DFT results

[HSE06 hybrid DFT] CuS₂Sc (I4̄2d, no. 122), fixed CuInS₂ cell: calculated minimum direct energy gap = 2.499 eV; vs experiment: unstrained CuS2Sc (P3m1): smallest direct gap 2.3 eV (optical absorption)
[DFT (PBEsol)] Ba₂S₄Si (Ama2, no. 40): calculated minimum direct energy gap = 3.171 eV
[HSE06 hybrid DFT] AgAl₂CuTe₄ (I4̄, no. 82), under biaxial strain of +2% in the (100) plane: calculated minimum direct energy gap = 1.933 eV
[HISS+SOC] Cs₂F₄Sr (I4/mmm, no. 139), under biaxial strain of -1% in the (001) plane: calculated minimum direct energy gap = 8.745 eV, E(ε) − E(0) = 1.085 meV/atom, mean in-plane normal stress in the tension-positive convention = -0.743 GPa
[HSE06 hybrid DFT] BiBr₆CsNa₂ (R3, no. 146), under biaxial strain of +1.2% in the (0001) plane: calculated minimum direct energy gap = 4.532 eV
[r2SCANh] Cl₆Na₂SnZn (R3, no. 146), fixed Na₂CdSnCl₆ cell: calculated minimum direct energy gap = 4.106 eV
[rVV10] PtS₄Se₂Sn₂ (C2/m, no. 12), under biaxial strain of +1% in the (100) plane (remark: doubtful: the gap is so narrow that the bands may be crossed or inverted): calculated minimum direct energy gap = 0.655 eV
[TASK] KLiNaSb (R3m, no. 160): calculated minimum direct energy gap = 1.946 eV
[DFT (PBEsol)] NaCl-type MgTe, under biaxial strain of +3% in the (111) plane (remark: doubtful: the gap is so narrow that the bands may be crossed or inverted): calculated minimum direct energy gap = 1.658 eV; vs experiment: unstrained MgTe (F-43m): band gap 3.6 eV
[DSH] CsZnScF6 (P312): calculated minimum direct energy gap = 12.30 eV
[ωB97X] Al8P5Sb3 (Pm), on the lattice of Ga8P5Sb3: calculated minimum direct energy gap = 5.278 eV
[TM] S₂SnTe₂W (C2, no. 5): calculated minimum direct energy gap = 1.465 eV
[HSE06 hybrid DFT] MgTe₂Zn (I4̄2d, no. 122), +1% biaxial strain parallel to (110), zero out-of-plane strain: calculated minimum direct energy gap = 2.570 eV, E(ε) − E(0) = 1.860 meV/atom, mean in-plane normal stress in the tension-positive convention = 0.932 GPa
[r2SCAN+D3(BJ)] SiSn (P-6m2): calculated minimum direct energy gap = 0.404 eV
[B3LYP] Al₂As₃B (I4̄m2, no. 119): calculated minimum direct energy gap = 2.240 eV
[DFT-LDA] Ga₄HgP₄Se (R3m, no. 160): calculated minimum direct energy gap = 0.492 eV
[DFT (PBEsol)] Al₃As₂Ga₂Sb₃ (R3m, no. 160), at p = 1.5 GPa: calculated minimum direct energy gap = 0.461 eV
[r2SCAN+rVV10] Cl₆RbSbSr (P312, no. 149), fixed RbCaSbCl₆ cell: calculated minimum direct energy gap = 3.750 eV
[HISS] wurtzite BP: calculated minimum direct energy gap = 4.070 eV; vs experiment: BP (F-43m): smallest direct gap 4.25 eV (film, photo- and electroreflectance)
[HISS] stannite-type Cu₂Se₄SnZn, under biaxial strain of -2% in the (110) plane: calculated minimum direct energy gap = 1.149 eV, E(ε) − E(0) = 7.276 meV/atom, mean in-plane normal stress in the tension-positive convention = -2.557 GPa; vs experiment: unstrained Cu2Se4SnZn (tetragonal (kesterite or stannite), I-4): band gap 0.95 eV (300 K, spectroscopic ellipsometry)
[HSE06 hybrid DFT] BiNa₂SbSe₄ (P2/m, no. 10): calculated minimum direct energy gap = 1.606 eV
[MS0] O₂Y (C2/m, no. 12): calculated minimum direct energy gap = 4.858 eV
[HISS] O₃W (P4̄2₁m, no. 113): calculated minimum direct energy gap = 3.216 eV; vs experiment: O3W (P21/c): smallest direct gap 3.5 eV (direct optical gap, photoelectrochemical)
[TPSSh] InO₆Sr₂Ta (C2/m, no. 12): calculated minimum direct energy gap = 5.113 eV; vs experiment: InO6Sr2Ta (P21/c): band gap 3.84 eV (powder, diffuse reflectance)
[DFT (PBEsol)] BeCd₄Te₆Zn (Cm, no. 8): calculated minimum direct energy gap = 1.112 eV
[TM] Al₃As₅In₂ (I4̄m2, no. 119): calculated minimum direct energy gap = 1.259 eV
[DD-RSH-CAM] AlGa₃N₄ (I4̄2m, no. 121), +2.4% biaxial strain parallel to (001), zero out-of-plane strain: calculated minimum direct energy gap = 3.595 eV; vs experiment: AlGa3N4 (alloy, P63mc): band gap 3.95 eV (film, 106 nm, 300 K, spectroscopic ellipsometry)
[HSE06 hybrid DFT] CdIn₂O₆Zn₂ (R3m, no. 160), at p = 2.5 GPa: calculated minimum direct energy gap = 2.102 eV
[M11] AlBP₂ (Pmn2₁, no. 31), +2.4% uniaxial deformation along [001]: calculated minimum direct energy gap = 5.686 eV
[GW (G0W0 from r2SCAN)] AgAsNa₂ (Cmcm, no. 63), fixed Na₂AgSb cell: calculated minimum direct energy gap = 1.190 eV
[HSE06 hybrid DFT] CsNO₃ (Pmmn, no. 59), under biaxial strain of +2% in the (100) plane: calculated minimum direct energy gap = 5.210 eV
[HSE06 hybrid DFT] CGe₃Si₂ (Imm2, no. 44), +1% biaxial strain parallel to (001), zero out-of-plane strain (remark: doubtful): calculated minimum direct energy gap = 0.598 eV